First-principles data

Eu₅Ge₃ [I4/mcm, no. 140]
functional: DFT-PBE
maximum atomic magnetic moment μ_max: 6.79 μB
magnetization: 1.77 T
absolute value of the spin polarization at EF: 91 %
energy by which FM order is favored over the best competing order: 12 meV per magnetic atom

LiPb₂NbO₅ [I4mm, no. 107]
functional: vdW-DF-cx
average volume per atom: 16 Å³ per atom

CuNiO₂ [C2, no. 5]
functional: DFT-r2SCAN
theoretical minimum direct energy gap: 0.79 eV

CaIn₂S₄ (calcium indium sulfide) [R3̄m, no. 166]
functional: r2SCAN+rVV10
average volume per atom: 25 Å³ per atom
experiment: CaIn2S4 (Fd-3m): volume 22.33 Å³/atom (diffraction)

Rb₂Li₂SnO₄ [P1̄, no. 2]
functional: DFT-r2SCAN
average volume per atom: 16 Å³ per atom

Li₆NH₃ [Pm3̄n, no. 223]
functional: DFT-PBE
theoretical minimum direct energy gap: 2.10 eV

K₃CoFeO₅ [P1, no. 1]
functional: r2SCAN+U
theoretical minimum direct energy gap: 1.37 eV

RbBiF₆ (rubidium hexafluorobismuthate) [Fm3̄m, no. 225]
functional: DFT-HSE06
theoretical band gap Eg: 5.9 eV

perovskite-type rubidium niobate [Amm2, no. 38]
functional: r2SCAN+rVV10
heat of formation: -2.8 eV/atom

gamma-disilver tungstate [Fd3̄m, no. 227]
functional: DFT-HSE06
theoretical minimum direct energy gap: 3.31 eV
experiment: band gap 3.21 eV (powder, diffuse reflectance)

TlOsCl₆ [F4̄3m, no. 216]
functional: DFT-r2SCAN
heat of formation: -0.8 eV/atom

K₂HgPdF₆ [Fm3̄m, no. 225]
functional: DFT-HSE06
net spin moment: 0.0 μ_B/atom

CoMnF6 [R-3]
functional: r2SCAN+U
net spin moment: 0.8 μ_B/atom

MgWOs2 [Fm-3m]
functional: DFT-r2SCAN
heat of formation: 0.0 eV/atom

Eu₃SnI₈ [P1, no. 1]
functional: r2SCAN+rVV10
ρ_calc: 5.51 g/cc
signed distance to the hull of all other phases (positive above): 21 meV per atom
cohesive energy (E_coh): 3.36 eV/atom

KAuBr₃ [C2/m, no. 12]
functional: DFT-r2SCAN
net spin moment: 0.0 μ_B/atom